Simulation summary

## ordered SnS0.25Se0.25Te0.5 (No. 6)
rSCAN results
remark: doubtful: it includes the strain energy of another functional's geometry
E_form: -0.33 eV atom⁻¹

## Li3Ag3Sn2 (No. 160), uniaxial strain ε = -0.5% along [1-100]
r²SCAN results
mean atomic volume: 17.8 Å3/atom

## BeCaO2 (I-42d)
vdW-DF-cx results
directional harmonic mean hole mass ⟨1/m_h*⟩⁻¹: 1.335 m₀

## rock-salt CrN (Fm-3m)
AM05 results
remark: not the ground state
electronic density of states near the Fermi level (within about 0.2 eV): 0.986 states/eV per atom
average v_F: 2.941 10⁵ m/s
spin polarization near the Fermi level: 36.61 %
largest single-site spin moment (m_max): 1.527 μB
experiment: ordered moment 2.4 μB (for Cr, in the orthorhombic phase below the Néel point, by neutron diffraction)